DFT results

* CsZr4Si4Te4 (space group Cmmm): r²SCAN+rVV10 mean atomic volume 27 Å3/atom
* ZrTaTc2 (space group Fm-3m): DFT (r2SCAN) mean atomic volume 17 Å3/atom
* spinel CdSc2Se4: r²SCAN+rVV10 mean atomic volume 25 Å3/atom
* Rb6OSeF2 (space group R-3): DFT (r2SCAN) mean atomic volume 35 Å3/atom
* CdIn2GeN4 (space group Pmn21): hybrid DFT (HSE06) mean atomic volume 14 Å3/atom
* (CPSF6)(C2PF6)(C2SF6)14 (space group P1): r²SCAN+rVV10 mean atomic volume 13 Å3/atom
* LiAg3O4 (space group Pm-3n): DFT (r2SCAN) mean atomic volume 12 Å3/atom
* KLaTe2 (space group R-3m): DFT (r2SCAN) mean atomic volume 39 Å3/atom; vs experiment: volume 38.36 Å³/atom (diffraction)